First-principles data

[GGA-PBEsol] CuLiO₂ (C2/m), under 2.5 GPa pressure (remark: without LO-TO splitting): maximum zone-center phonon frequency (no LO-TO splitting) = 647 cm-1
[CHGNet 0.3.0+D3(BJ) (machine-learned potential)] PbSiP₂ (P3m1), under 4 GPa pressure (remark: doubtful: it relaxed to a cell whose proportions differ from the given one's by over 8%; without LO-TO splitting): maximum zone-center phonon frequency (no LO-TO splitting) = 418 cm-1
[PET-OMat-S (machine-learned potential)] Pt₂Co₂SiGe (P-6m2) (remark: without LO-TO splitting): maximum zone-center phonon frequency (no LO-TO splitting) = 323 cm-1
[rVV10] WNbS₄ (P-6m2) (remark: without LO-TO splitting): maximum zone-center phonon frequency (no LO-TO splitting) = 397 cm-1
[GFN1-xTB (tight binding)] zinc-blende aluminum phosphide, +2.4% isotropic strain within the (110) plane (remark: without LO-TO splitting): maximum zone-center phonon frequency (no LO-TO splitting) = 358 cm-1 [lab value: unstrained AlP (zincblende, F-43m): zone-centre TO phonon 54.5 meV]
[GGA-PBEsol] In₃Y (Pm-3m), under 10 GPa pressure (remark: without LO-TO splitting): maximum zone-center phonon frequency (no LO-TO splitting) = 207 cm-1
[SevenNet-l3i5+D3(BJ) (machine-learned potential)] 3R-MoS2 (R3m), +2.25% shear strain between [0001] and [11-20] (remark: without LO-TO splitting): maximum zone-center phonon frequency (no LO-TO splitting) = 459 cm-1 [lab value: unstrained MoS2 (P63/mmc): highest zone-centre phonon 470 cm⁻¹ (300 K, infrared reflectivity)]
[GGA-PBE] hcp Au (P63/mmc), -1.6% biaxial strain in the (11-20) plane (remark: without LO-TO splitting): maximum zone-center phonon frequency (no LO-TO splitting) = 140 cm-1
[GGA-PBE] magnesium silicon nitride (MgSiN₂) (R3m), +3% isotropic strain within the (0001) plane (remark: without LO-TO splitting): maximum zone-center phonon frequency (no LO-TO splitting) = 1002 cm-1 [lab value: unstrained MgSiN2 (wurtzite-derived orthorhombic, Pna21): highest zone-centre phonon 1026 cm⁻¹ (powder, Raman)]
[GGA-PBE] Mg3ZnO4 (Pm-3m) (remark: without LO-TO splitting): maximum zone-center phonon frequency (no LO-TO splitting) = 506 cm-1
[MACE-MPA-0 (machine-learned potential)] SnMg₄SiO₈ (P3m1) (remark: without LO-TO splitting): maximum zone-center phonon frequency (no LO-TO splitting) = 853 cm-1
[GGA-PBEsol] HgCdSe₂ (P3m1) (remark: without LO-TO splitting): maximum zone-center phonon frequency (no LO-TO splitting) = 181 cm-1
[SevenNet-0+D3(BJ) (machine-learned potential)] antiperovskite InTi₃N, +2.25% strain along [110], no Poisson relaxation (remark: without LO-TO splitting): maximum zone-center phonon frequency (no LO-TO splitting) = 323 cm-1
[WC] zinc-blende GaAs (F-43m) (remark: without LO-TO splitting): maximum zone-center phonon frequency (no LO-TO splitting) = 268 cm-1 [lab value: highest zone-centre phonon 269 cm⁻¹ (far-infrared ellipsometry)]
[GGA-PBEsol] 3C-silicon carbide (F-43m), -1% isotropic strain within the (111) plane (remark: without LO-TO splitting): maximum zone-center phonon frequency (no LO-TO splitting) = 807 cm-1 [lab value: unstrained SiC (3C (zinc blende), F-43m): highest zone-centre phonon 797.5 cm⁻¹ (292 K, FTIR reflectance)]
[r²SCAN+rVV10] ZnCaO₂ (P3m1) (remark: without LO-TO splitting): maximum zone-center phonon frequency (no LO-TO splitting) = 533 cm-1
[MACE-MPA-0 (machine-learned potential)] Al₂CuNi₂Ir (P-4m2) (remark: without LO-TO splitting): maximum zone-center phonon frequency (no LO-TO splitting) = 366 cm-1
[GGA-PBE] HZO (HfZrO₄) (P-4m2), -1.5% strain applied along the [001] axis (remark: without LO-TO splitting): maximum zone-center phonon frequency (no LO-TO splitting) = 646 cm-1
[SevenNet-l3i5 (machine-learned potential)] NaLiTa2O6 (R3) (remark: without LO-TO splitting): maximum zone-center phonon frequency (no LO-TO splitting) = 904 cm-1
[MACE-MPA-0 (machine-learned potential)] TlSbSn₂O₆ (Amm2) (remark: without LO-TO splitting): maximum zone-center phonon frequency (no LO-TO splitting) = 636 cm-1
[MACE-MPA-0 (machine-learned potential)] VAuC₂O₆ (R-3) (remark: doubtful: it relaxed to a cell whose proportions differ from the given one's by over 8%; without LO-TO splitting): maximum zone-center phonon frequency (no LO-TO splitting) = 1189 cm-1
[LDA] hafnium oxide (HfO₂) (P4₂/nmc), +0.75% isotropic strain within the (001) plane (remark: without LO-TO splitting): maximum zone-center phonon frequency (no LO-TO splitting) = 679 cm-1 [lab value: unstrained HfO2 (P21/c): highest zone-centre phonon 773 cm⁻¹ (Raman scattering)]
[PET-OMAD-S (machine-learned potential)] zinc silicon nitride (ZnSiN₂) (R3m) (remark: without LO-TO splitting): maximum zone-center phonon frequency (no LO-TO splitting) = 1008 cm-1
[SevenNet-0 (machine-learned potential)] TiHfSr₂O₆ (I4/m) (remark: without LO-TO splitting): maximum zone-center phonon frequency (no LO-TO splitting) = 793 cm-1